Calculated properties

Task: estimate the PET-OMAD-S (machine-learned potential) result for Hf3Ga2 in P4/mbm.
Answer: V/N 18.8 A^3/atom

When InS (Pnnm) is measured, the volume is 23.29 Å³/atom (diffraction).
Q: What does PBEsol give for InS in I4/mmm?
A: The V/N is 21.8 A^3/atom.

Task: estimate the PET-OMat-S (machine-learned potential) result for YLu5Ru4Ni2 in I4/mmm.
Answer: V/N 18.5 A^3/atom

Q: What does r²SCAN give for Zn5HgTe6 in P1?
A: The V/N is 26.8 A^3/atom.

Task: estimate the r²SCAN result for SrBa2PbTe4 in P2/m.
Answer: V/N 40.1 A^3/atom

Q: What does r²SCAN give for HfTiV2N4 in Pmm2 (-1.6% [001] uniaxial strain)?
A: The V/N is 9.6 A^3/atom.

Task: estimate the MACE-MPA-0 (machine-learned potential) result for Ti6Fe2Co3Ir in I4mm.
Answer: V/N 13.6 A^3/atom

Q: What does PET-OMat-S (machine-learned potential) give for VRuCu2 in P4/mmm?
A: The V/N is 12.7 A^3/atom.

Task: estimate the r²SCAN+rVV10 result for Nb2MoReSe8 in P3m1.
Answer: V/N 21.4 A^3/atom

Q: What does PET-MAD-S 1.6 (machine-learned potential) give for Ag3BiSe4 in I-42m (-2.4% biaxial strain in the (001) plane)?
A: The V/N is 28.3 A^3/atom.

Q: What does HSE12 give for TiTaNiSi5 in P4/mmm?
A: The V/N is 13.5 A^3/atom.

Q: What does LDA give for UCo3 in R-3m?
A: The V/N is 12.3 A^3/atom.

Q: What does LDA give for CaIn3 in Pm-3m?
A: The V/N is 23.6 A^3/atom.

Task: estimate the r²SCAN result for ordered CdS0.4Se0.6 in I4/mmm.
Answer: V/N 22.0 A^3/atom

Task: estimate the CHGNet 0.3.0 (machine-learned potential) result for Ti2Co3Ni2Al3 in P4mm (+4.5% uniaxial strain along [100]).
Answer: V/N 12.4 A^3/atom

Task: estimate the PBEsol result for CsMnVF6 in P312.
Answer: V/N 18.5 A^3/atom